compound  space group  functional  remark  result  experiment
trirutile zinc tantalate  -  r2SCANh  -  calculated band gap 4.31 eV  ZnTa2O6 (Pbcn): band gap 4.36 eV
HoIr  Pm3̄m, no. 221  optB88-vdW  -  a-axis lattice constant 3.403 Å  a = 3.383 Å (diffraction)
antimony trifluoride (SbF₃)  Ama2, no. 40  r2SCAN+D4  -  E_f -2.50 eV/atom  formation enthalpy -916 kJ/mol (298 K)
lawsonite (CaAl₂Si₂O₇(OH)₂·H₂O)  Cmcm, no. 63  DFT-PBEsol  -  E_f -2.45 eV/atom  formation enthalpy -4859 kJ/mol for CaAl2Si2O7(OH)2(H2O), or -2.6505 eV/atom (lawsonite, 298 K)
thorium monosulfide (ThS)  Fm3̄m, no. 225  DFT-r2SCAN  -  cell volume per atom 23.4 Å3/atom  volume 22.80 Å³/atom (diffraction)
LaV₂Al₂₀  Fd3̄m, no. 227  rVV10  -  longitudinal acoustic velocity (vL) 7.15 km s⁻¹; S-wave velocity VS 4.28 km s⁻¹; Debye characteristic temperature 549 K  Debye temperature 510 K (calorimetric, approximate value, specific heat)
Na₂Zn₃(SeO₃)₄  C2/c, no. 15  DFT-HSE06  -  calculated band gap 5.32 eV  -
hauerite (MnS2)  Pa-3  PET-OMATPES (a learned potential that was trained on r2SCAN), at its own relaxed structure and not DFT's  -  E_f -0.75 eV/atom  formation enthalpy -0.773 eV/atom (298 K)
palladium iodate (Pd(IO₃)₂)  Pbca, no. 61  r2SCAN+rVV10, corrected for spin-orbit coupling  -  E_f -0.34 eV/atom  -
cubic strontium germanate  -  HSEsol  -  elastic stiffness coefficient c33 362 GPa; elastic stiffness coefficient c44 169 GPa; elastic stiffness coefficient c66 169 GPa  -
rutile nickel fluoride  -  vdW-DF3-opt2  -  a-axis lattice constant 4.655 Å; unit-cell edge length c 3.078 Å  a = 4.651, c = 3.084 Å (tetragonal)
cobalt diphosphide (CoP₂)  P2₁/c, no. 14  rev-vdW-DF2  -  E_f -0.60 eV/atom  -
orthorhombic europium manganite  -  DFT-HSE06  -  calculated band gap 1.78 eV  -
monoclinic gallium telluride  C2/m, no. 12  PBE0  -  E_f -0.48 eV/atom  formation enthalpy -78 kJ/mol, or -0.40421 eV/atom (298 K, calorimetry)
cesium manganese bromide (CsMnBr₃)  P6₃/mmc, no. 194  DFT-r2SCAN  -  elastic stiffness coefficient c44 3.1 GPa  C44 2.9 GPa (single crystal, 298 K, ultrasonic phase comparison)
Bi3FeMo2O12  C2/c  revPBE+D3  D3 may have made this false  a-axis lattice constant 16.936 Å; unit-cell parameter b 11.733 Å; unit-cell edge length c 5.294 Å; β 107.64 °  -